With r2SCAN+D3(BJ), we obtain for TaS2 in R-3m, rhombohedral (P = 6 GPa) a volume of 18.0 Å³ per atom. When TaS2 (Fmm2) at ambient pressure is measured, the volume is 35.06 Å³/atom (diffraction).
With r2SCAN+SOC, we obtain for MgZnLa2In2 in C2/m, monoclinic a volume of 27.6 Å³ per atom.
With GGA-PBEsol, we obtain for LaY2Co2B2O3 in I4/mmm, tetragonal a volume of 12.3 Å³ per atom.
Calculations on NiCo3B2 in Fmm2, orthorhombic with GGA-PBEsol yield a volume of 8.4 Å³ per atom.
With r²SCAN, we obtain for Sr4SeTe3 in Cmmm (+1.2% uniaxial strain along [100]) a volume of 36.2 Å³ per atom.
With HSE06, we obtain for V3Ru2 in C2/m, monoclinic a volume of 13.0 Å³ per atom.
Calculations on Sr2SnS3 in Immm, orthorhombic with HSE06 yield a volume of 26.7 Å³ per atom.
Calculations on In5GaP3Sb3 in Pmm2 with SevenNet-l3i5 (machine-learned potential) yield a volume of 30.2 Å³ per atom.
With PET-OMat-S (machine-learned potential), we obtain for Y4HfRh5 in P4/mmm, tetragonal (+0.5% [001] uniaxial strain) a volume of 19.7 Å³ per atom.
With GGA-PBEsol, we obtain for ZnY2Pd3 in P4/mmm, tetragonal (+2% biaxial strain parallel to (001)) a volume of 18.8 Å³ per atom.
With HSE06, we obtain for ZnPbO3 in R32 a volume of 12.3 Å³ per atom.
With r2SCAN+D3(BJ), we obtain for InS in P6_3/mmc, hexagonal (P = 8 GPa) a volume of 22.7 Å³ per atom. Experiment gives InS (Pnnm) at ambient pressure a volume of 23.29 Å³/atom (diffraction).
With GGA-PBEsol, we obtain for LaZnGa in Imm2 a volume of 21.6 Å³ per atom.
Calculations on Al5GaPAs2Sb3 in Cm, monoclinic with SG4 yield a volume of 25.2 Å³ per atom.
Calculations on TaCu6Al5 in Cmmm, orthorhombic (+2.4% biaxial strain parallel to (001)) with r²SCAN yield a volume of 13.5 Å³ per atom.
With r2SCAN+D3(BJ)-ATM, we obtain for Sn2TiO4 in P4_2/mbc, tetragonal a volume of 15.2 Å³ per atom.
Calculations on Co2Ag2Ir3 in Cm, monoclinic (-0.8% biaxial strain parallel to (001)) with r²SCAN (remark: doubtful) yield a volume of 14.4 Å³ per atom.
Calculations on In2Ga3Al2P7 in R3m, rhombohedral (-1.5% [1-100] uniaxial strain) with MACE-MPA-0 (machine-learned potential) yield a volume of 22.3 Å³ per atom.
Calculations on AlB4Sb3As2 in R3m, rhombohedral with GGA-PBEsol yield a volume of 17.7 Å³ per atom.
Calculations on Co5O8 in F-43m with r2SCAN+rVV10 yield a volume of 9.6 Å³ per atom.
Calculations on La2Co2O5 in Pbam with r²SCAN yield a volume of 12.2 Å³ per atom.
Calculations on PbSrAsSbO6 in F-43m, cubic with HSE06 yield a volume of 13.3 Å³ per atom.
Calculations on Fe4Ni5 in I4/m, tetragonal with r²SCAN yield a volume of 11.2 Å³ per atom.
With GGA-PBEsol, we obtain for Sr2ZrPt3Sb4 in P-4m2, tetragonal (-2.4% biaxial strain parallel to (001)) a volume of 23.4 Å³ per atom.